Calculated properties

Ti₂Ni₃Zn (P3̄m1) was studied in r2SCAN meta-GGA, where its bulk modulus equals 172 GPa.
SrLaSn (P63/mmc) was studied in r2SCAN meta-GGA, where its bulk modulus equals 40 GPa.
Within r2SCAN meta-GGA, V5Ge3B (P63/mcm) is found to have a bulk modulus of 137 GPa.
KH₄F₅ (I4₁/a) was studied in r2SCAN meta-GGA, where its bulk modulus equals 14 GPa.
AgRhSe₄ (P2/m) was studied in r2SCAN meta-GGA, where its bulk modulus equals 48 GPa.
Within r2SCAN meta-GGA, CuAsTe (Pnma) is found to have a bulk modulus of 60 GPa.
LaYAsS (R3m) was studied in r²SCAN+rVV10, where its bulk modulus equals 84 GPa.
ZrNiPtIn (F4̄3m) was studied in r2SCAN meta-GGA, where its bulk modulus equals 164 GPa.
Within r2SCAN meta-GGA, MnRhAs₂ (P3̄m1) is found to have a bulk modulus of 108 GPa.
ytterbium dodecaboride (Fm3̄m) was studied in r2SCAN meta-GGA, where its bulk modulus equals 215 GPa. Experimentally, it has a bulk modulus of 201.5 GPa (single crystal, 0 K, ultrasonic pulse-echo).
Tl3HfF7 (R3m) was studied in r2SCAN meta-GGA, where its bulk modulus equals 32 GPa.
Gd3NbO7 (C2221) was studied in r2SCAN meta-GGA, where its bulk modulus equals 142 GPa.
Within r2SCAN meta-GGA, Ti2AuC (P63/mmc) is found to have a bulk modulus of 172 GPa.
Within r²SCAN+rVV10, Ni5GeTe2 (I4/mmm) is found to have a bulk modulus of 53 GPa.
Within r2SCAN meta-GGA, V₅Ni₄P₄ (I4/m) is found to have a bulk modulus of 227 GPa.
ScHfSn₄ (Amm2) was studied in r2SCAN meta-GGA, where its bulk modulus equals 80 GPa.
V₄W₂Al₃ (P1̄) was studied in r2SCAN meta-GGA, where its bulk modulus equals 187 GPa.
TaNbNi (Ima2) was studied in r2SCAN meta-GGA, where its bulk modulus equals 217 GPa.
RbKFe2S4 (C2) was studied in r²SCAN+rVV10, where its bulk modulus equals 23 GPa.
Y₂Cu₃Ga₆ (P6̄2m) was studied in r2SCAN meta-GGA, where its bulk modulus equals 94 GPa.
Within r2SCAN meta-GGA, La₃Mg₃IrPt₂ (P6̄2m) is found to have a bulk modulus of 77 GPa.
CeIr₂Ge₂ (P4/nmm) was studied in r2SCAN meta-GGA, where its bulk modulus equals 159 GPa.
orthorhombic perovskite praseodymium indate was studied in r2SCAN meta-GGA, where its bulk modulus equals 162 GPa.
ScNiGaN (P4/nmm) was studied in r2SCAN meta-GGA, where its bulk modulus equals 151 GPa.
YNiAl₆ (P4/mmm) was studied in r2SCAN meta-GGA, where its bulk modulus equals 95 GPa.
Y2Cu4ZnGe3 (P-4m2) was studied in r2SCAN meta-GGA, where its bulk modulus equals 111 GPa.
La2Zn3Si6 (Cmcm) was studied in r2SCAN meta-GGA, where its bulk modulus equals 83 GPa.
NbWIrPt (Pmmm) was studied in r2SCAN meta-GGA, where its bulk modulus equals 302 GPa.
Within r2SCAN meta-GGA, Y₂FeIr₃ (R3̄m) is found to have a bulk modulus of 178 GPa.
Within r2SCAN meta-GGA, Sr₂Ti₂Sb₂OF₂ (I4/mmm) is found to have a bulk modulus of 72 GPa.
Within r²SCAN+rVV10, Sc₃Bi₂Se (C2/m) is found to have a bulk modulus of 72 GPa.
CaMoN2 (P63/mmc) was studied in r2SCAN meta-GGA, where its bulk modulus equals 235 GPa.